TaWN2 [No. 156] / DFT (LDA) / heat of formation: -0.70 eV/atom
In2GaSe3 [No. 1] / PBE+D3(BJ) / heat of formation: -0.50 eV/atom
TaW2ZrSe5S3 [No. 6] / MACE-MPA-0 (machine-learned potential) (remark: doubtful: it includes the strain energy of another functional's geometry) / heat of formation: -0.83 eV/atom
Au2Ag [P-3m1] / DFT (r2SCAN) / heat of formation: -0.05 eV/atom
alpha-Si3N4 / PW91 (remark: doubtful: it includes the strain energy of another functional's geometry) / heat of formation: -1.25 eV/atom; vs experimental value: formation enthalpy -850.9 kJ/mol (α)
WSiC2 [No. 186] / PET-OMat-S (machine-learned potential) / heat of formation: 0.28 eV/atom
ZrSnSe4 [P2/m] / MACE-MPA-0 (machine-learned potential) (remark: doubtful: it includes the strain energy of another functional's geometry) / heat of formation: -0.78 eV/atom
HfZrTi2O8 [No. 2] / DFT (PBEsol) / heat of formation: -3.32 eV/atom
Li3PSeS3 [No. 8] / PBE+D3(BJ) (remark: doubtful: it includes the strain energy of another functional's geometry) / heat of formation: -0.96 eV/atom
HfZr2Ni3Al3 [Amm2] / DFT (PBEsol) / heat of formation: -0.66 eV/atom
ScZr2C3 [No. 139] / DFT (LDA) / heat of formation: -0.74 eV/atom
PdZnAl [F-43m] / DFT (PBEsol) / heat of formation: -0.40 eV/atom
Sr2ZrSnO6 [No. 127] / SevenNet-0 (machine-learned potential) / heat of formation: -2.77 eV/atom
SiC [No. 166] / DFT (PBEsol) / heat of formation: 0.06 eV/atom; vs experimental value: SiC (β, cubic, F-43m): formation enthalpy -65.3 kJ/mol (298 K)
SnSi [No. 119] / SevenNet-0 (machine-learned potential) / heat of formation: 0.41 eV/atom
Mo5Se7Te3 [No. 8], sheet, number of layers: 1 / rev-vdW-DF2 (remark: doubtful: it includes the strain energy of another functional's geometry) / heat of formation: -0.40 eV/atom
Cd2MgSeTe2 [P3m1] / AM05 (remark: doubtful: it includes the strain energy of another functional's geometry) / heat of formation: -0.61 eV/atom
CoCuGe2 [No. 31] / PET-OMat-S (machine-learned potential) / heat of formation: -0.05 eV/atom
Mo4SSe4Te3 [No. 6] / rev-vdW-DF2 / heat of formation: -0.54 eV/atom
YSc5N6 [No. 65] / DFT (r2SCAN) / heat of formation: -2.14 eV/atom
VHf2NbO8 [No. 82] / AM05 (remark: doubtful: it includes the strain energy of another functional's geometry) / heat of formation: -3.10 eV/atom
InGa2Al2Sb5 [No. 8] / DFT (r2SCAN) (remark: doubtful: it includes the strain energy of another functional's geometry) / heat of formation: -0.23 eV/atom
TiNbC2 [No. 123] / SevenNet-l3i5 (machine-learned potential) / heat of formation: -0.74 eV/atom
RuFe2Co2Ni [No. 107] / DFT (r2SCAN) (remark: doubtful: it includes the strain energy of another functional's geometry) / heat of formation: 0.07 eV/atom
Ag2CuSn [No. 31] / DFT (PBEsol) / heat of formation: 0.01 eV/atom
NbWC [No. 156] / DFT (PBEsol) / heat of formation: -0.35 eV/atom
Mg2ZnCd5O8 [Cm] / DFT (r2SCAN) / heat of formation: -1.67 eV/atom
δ′-Ti2N / SevenNet-l3i5 (machine-learned potential) / heat of formation: -1.36 eV/atom; vs experimental value: Ti2N (P42/mnm): formation enthalpy -397.4 kJ/mol (handbook value quoted as experimental)
Ga3Al3Sb2P4 [Cm] / DFT (PBE) (remark: doubtful: it includes the strain energy of another functional's geometry) / heat of formation: -0.37 eV/atom
SnGe2S5O [P1] / DFT (PBE) / heat of formation: -0.40 eV/atom
CoNi4Al5 [No. 83] / MACE-MPA-0 (machine-learned potential) / heat of formation: -0.65 eV/atom
In5GaAl3Sb3As6 [No. 157] / DFT (r2SCAN) (remark: doubtful: it includes the strain energy of another functional's geometry) / heat of formation: -0.34 eV/atom